Formula, Space group, System, Theory, Remark, Result, measured
Zn₄SeTe₃, R3m, uniaxially strained by +0.75% along [0001], PBE, -, lattice parameter a 4.291 Å; unit-cell edge length c 42.35 Å; ρ 5.335 g/cm3; mean nearest-neighbour (NN) spacing 2.605 Å; d_min(Zn–first shell) 2.496 Å; longest Zn–X distance (X = first-shell neighbor) 2.687 Å, -
LiAuO, Fddd, -, PBE, -, lattice parameter a 7.573 Å; b 8.597 Å; unit-cell edge length c 9.811 Å; ρ 9.147 g/cm3; mean nearest-neighbour (NN) spacing 2.010 Å; d_min(Au–first shell) 2.098 Å, -
BaTi₂Sb₂S, P4/mmm, uniaxially strained by -0.8% along [001], PBEsol, -, lattice parameter a 4.682 Å; unit-cell edge length c 6.442 Å; ρ 5.981 g/cm3; mean nearest-neighbour (NN) spacing 2.669 Å; d_min(Ti–first shell) 2.341 Å; longest Ti–X distance (X = first-shell neighbor) 2.341 Å, -
TiNb₃Ru₄, Cmmm, -, PBE, -, lattice parameter a 6.679 Å; b 12.14 Å; unit-cell edge length c 3.070 Å; ρ 9.747 g/cm3; mean nearest-neighbour (NN) spacing 2.682 Å; d_min(Nb–first shell) 2.745 Å, -
kesterite copper zinc tin sulphide, -, uniaxially strained by -2.25% along [001], PBEsol, -, lattice parameter a 5.424 Å; unit-cell edge length c 10.52 Å; ρ 4.715 g/cm3; mean nearest-neighbour (NN) spacing 2.299 Å; d_min(Cu–first shell) 2.271 Å; longest Cu–X distance (X = first-shell neighbor) 2.273 Å, "unstrained Cu2ZnSnS4 (kesterite, I-4): a = 5.428, c = 10.864 Å (powder, stoichiometric, quenched from 750 C, neutron diffraction), density 4.56 g/cm³"
LuCrO₃ (lutetium chromite), Pnma, at 9 gigapascals, PBEsol, not the ground state, lattice parameter a 5.448 Å; b 7.317 Å; unit-cell edge length c 5.042 Å; ρ 9.086 g/cm3; mean nearest-neighbour (NN) spacing 1.985 Å; longest Lu–X distance (X = first-shell neighbor) 2.570 Å, "LuCrO3 (orthorhombic perovskite (GdFeO3 type), Pnma): a = 5.502, b = 7.481, c = 5.179 Å (295 K, Pnma setting, neutron powder diffraction, on the paper's own axes)"
Hf2ZrTiSi4, Pm, +0.8% biaxial strain in the (010) plane, r2SCAN, -, lattice parameter a 5.240 Å; b 3.717 Å; unit-cell edge length c 6.885 Å; ρ 7.533 g/cm3; mean nearest-neighbour (NN) spacing 2.560 Å; d_min(Si–first shell) 2.430 Å, -
TiSnS₂Se₂, P6̄m2, at 6 gigapascals, PBE+D3(BJ), -, lattice parameter a 3.451 Å; unit-cell edge length c 11.21 Å; ρ 5.585 g/cm3; mean nearest-neighbour (NN) spacing 2.554 Å; mean bond length between the Ti site and its 6 nearest neighbours 2.536 Å, -
Ga5P4As, R3m, -, PBE, -, lattice parameter a 3.926 Å; unit-cell edge length c 48.08 Å; ρ 4.249 g/cm3; mean nearest-neighbour (NN) spacing 2.391 Å; d_min(P–first shell) 2.380 Å; longest P–X distance (X = first-shell neighbor) 2.397 Å, -
Zn₂BiVO₆, P1̄, -, PBE+U, -, lattice parameter a 5.815 Å; b 6.938 Å; unit-cell edge length c 7.046 Å, "a = 5.729 Å (powder XRD, on the paper's own axes)"
La₂PbSnO₆, P4/mmm, -, PBEsol, -, lattice parameter a 4.231 Å; unit-cell edge length c 8.454 Å; ρ 7.677 g/cm3; mean nearest-neighbour (NN) spacing 2.252 Å, -
Fe₂ZrSi₂, I4/mmm, -, PBEsol, -, lattice parameter a 3.807 Å; unit-cell edge length c 9.317 Å; ρ 6.371 g/cm3; mean nearest-neighbour (NN) spacing 2.366 Å; d_min(Fe–first shell) 2.222 Å; longest Fe–X distance (X = first-shell neighbor) 2.222 Å, -
Rb₂VWO₆, P4/mmm, -, PBE+U, -, lattice parameter a 3.976 Å; unit-cell edge length c 8.284 Å, -
Ag₂PdPbO₄, I4̄m2, at 4.5 gigapascals, PBEsol, -, lattice parameter a 4.543 Å; unit-cell edge length c 9.948 Å; ρ 9.597 g/cm3; mean nearest-neighbour (NN) spacing 2.184 Å; d_min(Pd–first shell) 2.003 Å; longest Pd–X distance (X = first-shell neighbor) 2.003 Å, -
GeCr₄O₇, P6₃, -, PBE+U, -, lattice parameter a 7.995 Å; unit-cell edge length c 4.981 Å, -
L12 PtNi₃, Pm3̄m, -, PBE, -, lattice parameter a 3.655 Å; ρ 12.62 g/cm3; mean nearest-neighbour (NN) spacing 2.584 Å, a = 3.67 Å (cP4)
Si₅C₃, P4̄3m, -, PBE, -, lattice parameter a 4.667 Å; ρ 2.883 g/cm3; mean nearest-neighbour (NN) spacing 1.999 Å, -
Pb2MnMoO6, C2/m, -, PBE+U, -, lattice parameter a 9.886 Å; b 5.752 Å; unit-cell edge length c 5.848 Å; β angle of the conventional unit cell 125.3 degrees, -
MgZnO₂, P3m1, -1% biaxial strain parallel to (0001), PBE, -, lattice parameter a 3.267 Å; unit-cell edge length c 5.260 Å; ρ 4.156 g/cm3; mean nearest-neighbour (NN) spacing 1.988 Å; d_min(Mg–first shell) 1.975 Å; longest Mg–X distance (X = first-shell neighbor) 1.998 Å, -
Ag₂CuSn, Pmm2, +2% biaxial strain parallel to (010), PBE, -, lattice parameter a 4.812 Å; b 5.871 Å; unit-cell edge length c 5.175 Å; ρ 9.040 g/cm3; mean nearest-neighbour (NN) spacing 2.890 Å; d_min(Ag–first shell) 2.873 Å, -
Ni₂GeSi, Pmm2, -, PBE, -, lattice parameter a 3.185 Å; b 3.284 Å; unit-cell edge length c 4.804 Å; ρ 7.207 g/cm3; mean nearest-neighbour (NN) spacing 2.368 Å; d_min(Si–first shell) 2.337 Å, -
ZrSi₃O₈, Fmm2, uniaxially strained by -2% along [001], PBE, -, lattice parameter a 5.510 Å; b 13.14 Å; unit-cell edge length c 13.75 Å; ρ 2.024 g/cm3; mean nearest-neighbour (NN) spacing 1.648 Å; d_min(O–first shell) 1.616 Å, -
SnO (tin(II) oxide), Cmc2₁, -, rev-vdW-DF2, -, lattice parameter a 4.599 Å; b 5.150 Å; unit-cell edge length c 12.12 Å; ρ 6.231 g/cm3; mean nearest-neighbour (NN) spacing 2.162 Å; shortest Sn nearest-neighbor distance 2.161 Å, "a = 5, b = 5.72, c = 11.12 Å (diffraction, on the paper's own axes); SnO (tetragonal, P4/nmm): density 6.45 g/cm³ (298 K)"
Sr2NiWO6, I4/m, -, PBE+U, -, lattice parameter a 5.626 Å; unit-cell edge length c 8.074 Å, "a = 5.564, c = 7.902 Å (292 K, powder XRD)"
CuGe2N3, Cmc21, -0.8% biaxial strain in the (001) plane, PBE, -, lattice parameter a 9.537 Å; b 5.510 Å; unit-cell edge length c 5.265 Å; ρ 6.022 g/cm3; mean nearest-neighbour (NN) spacing 1.891 Å; d_min(Cu–first shell) 2.030 Å, -
HfMn2Ni20P6, Fm-3m, -, PBE, -, lattice parameter a 11.08 Å, -
delafossite YCuO₂, R3̄m, uniaxially strained by +1% along [0001], PBEsol, -, lattice parameter a 3.499 Å; unit-cell edge length c 17.10 Å; ρ 5.067 g/cm3; mean nearest-neighbour (NN) spacing 1.929 Å; d_min(Cu–first shell) 1.815 Å; longest Cu–X distance (X = first-shell neighbor) 1.815 Å, "unstrained YCuO2 (delafossite, R-3m): a = 3.533, c = 17.136 Å"
VNbO₄, Cmmm, +0.8% biaxial strain parallel to (001), PBEsol, -, lattice parameter a 6.621 Å; b 6.714 Å; unit-cell edge length c 2.933 Å; ρ 5.295 g/cm3; mean nearest-neighbour (NN) spacing 1.978 Å; d_min(Nb–first shell) 2.006 Å, -
K₂Ge₂Br₃I₃, Pmmm, at 1.5 gigapascals, PBE, -, lattice parameter a 5.373 Å; b 5.679 Å; unit-cell edge length c 11.71 Å; ρ 3.921 g/cm3; mean nearest-neighbour (NN) spacing 2.997 Å; mean bond length between the K site and its 12 nearest neighbours 3.989 Å, -
Al₂TaNbO₈, Cm, -1.5% biaxial strain parallel to (001), PBE, -, lattice parameter a 12.07 Å; b 3.744 Å; unit-cell edge length c 6.579 Å; ρ 5.337 g/cm3; mean nearest-neighbour (NN) spacing 1.860 Å; d_min(Al–first shell) 1.823 Å, -
2H-metallic silver, -, +0.75% biaxial strain parallel to (0001), PBE, -, lattice parameter a 2.955 Å; unit-cell edge length c 4.775 Å; ρ 9.919 g/cm3; mean nearest-neighbour (NN) spacing 2.934 Å; d_min(Ag–first shell) 2.934 Å; longest Ag–X distance (X = first-shell neighbor) 2.955 Å, "unstrained Ag (P63/mmc): a = 2.93, c = 4.79 Å (diffraction); unstrained Ag (phase not stated): density 10.5 g/cm³ (293 K, cubic)"
W₃Re, Immm, uniaxially strained by -0.8% along [010], r2SCAN, -, lattice parameter a 3.160 Å; b 4.425 Å; unit-cell edge length c 8.939 Å; ρ 19.60 g/cm3; mean nearest-neighbour (NN) spacing 2.719 Å; d_min(W–first shell) 2.719 Å, -